Computed values

Compound  Space group  Theory  Result  experiment
AgGe3SbTe5  R3m, no. 160  HSE06  calculated minimum direct energy gap 0.92 eV  -
NaAuF4 (sodium tetrafluoroaurate)  P4/mbm, no. 127  r²SCAN  calculated minimum direct energy gap 2.56 eV  -
InGaSe3  P61, no. 169  r²SCAN  calculated minimum direct energy gap 1.87 eV  -
Rb4LiBiSe  R3m, no. 160  HSE06  calculated minimum direct energy gap 0.60 eV; density 3.26 g/cc; formation energy with respect to competing phases 73 meV atom⁻¹  -
BrF3 (bromine trifluoride)  Cmc21, no. 36  HSE06  calculated minimum direct energy gap 4.45 eV  -
KCu3Te2  C2/m, no. 12  HSE06  calculated minimum direct energy gap 1.17 eV  -
NbSeS  Pm  r²SCAN  calculated minimum direct energy gap 0.35 eV  -
Ag2HgSI2  Cmc21, no. 36  r2SCAN+rVV10  calculated minimum direct energy gap 1.73 eV  -
PbCeThO6  Imm2  HSE06  calculated minimum direct energy gap 1.85 eV  -
LiSi2P5  C2/m, no. 12  r2SCAN+rVV10  calculated minimum direct energy gap 1.25 eV  -
SrAcAlGeO6  F-43m, no. 216  HSE06  calculated minimum direct energy gap 4.92 eV; density 7.55 g/cc; formation energy with respect to competing phases 49 meV atom⁻¹  -
ThOSe (thorium oxyselenide)  P4/nmm, no. 129  HSE06  calculated minimum direct energy gap 1.61 eV  band gap 1.65 eV (single crystal, single-crystal optical absorption)
BiSb3O6  P-1, no. 2  HSE06  calculated minimum direct energy gap 2.90 eV  -
BaSrTi2O6  Cm  HSE06  calculated minimum direct energy gap 4.12 eV; density 5.59 g/cc  BaSrTi2O6 (alloy, Pm-3m): smallest direct gap 3.96 eV (film, optical transmittance)
KZn4P3  R-3m, no. 166  r²SCAN  calculated minimum direct energy gap 0.97 eV  -
Os3O3Br4Cl2  Immm, no. 71  optB86b-vdW  calculated minimum direct energy gap 0.11 eV  -
Bi2O2(CN2)  Cmce  HSE06  calculated minimum direct energy gap 2.68 eV  -
LiCuS  Cmme, no. 67  HSE06  calculated minimum direct energy gap 3.01 eV  -
NaBeN  P-6m2, no. 187  HSE06  calculated minimum direct energy gap 2.19 eV  -
Ra2LaI2Br5  P21/m, no. 11  HSE06  calculated minimum direct energy gap 4.57 eV  -
SrBi2O4  R-3m, no. 166  HSE06  calculated minimum direct energy gap 3.63 eV; calculated E_gap with SO coupling 3.08 eV  -
chalcopyrite silver indium diselenide  I-42d, no. 122  HSE06  calculated minimum direct energy gap 0.93 eV  band gap 1.2 eV (chalcopyrite, 298 K)
K2SiAs2  Ibam, no. 72  HSE06  calculated minimum direct energy gap 2.08 eV  -
NH4(Cl2)2Cl  I-42m, no. 121  HSE06  calculated minimum direct energy gap 3.75 eV  -
Tl2BrF  I4/mcm, no. 140  HSE06  calculated minimum direct energy gap 2.75 eV  -
RbBeAs  P63/mmc, no. 194  HSE06  calculated minimum direct energy gap 1.52 eV  -
LiBeSb  F-43m, no. 216  HSE06  calculated minimum direct energy gap 2.61 eV; density 4.56 g/cc; formation energy with respect to competing phases -25 meV atom⁻¹  -
Na3GaAl2F12  C2, no. 5  r²SCAN  calculated minimum direct energy gap 6.96 eV  -
Li5Al3Si2P2  P-4m2, no. 115  HSE06  calculated minimum direct energy gap 1.03 eV; density 1.94 g/cc; formation energy with respect to competing phases 9 meV atom⁻¹  -
Na2Sr(CO3)2  P1, no. 1  HSE06  calculated minimum direct energy gap 6.05 eV  -
In2O2(CN2)  P-3m1, no. 164  HSE06  calculated minimum direct energy gap 3.41 eV  -
AlCH  P4/nmm, no. 129  HSE06  calculated minimum direct energy gap 1.77 eV  -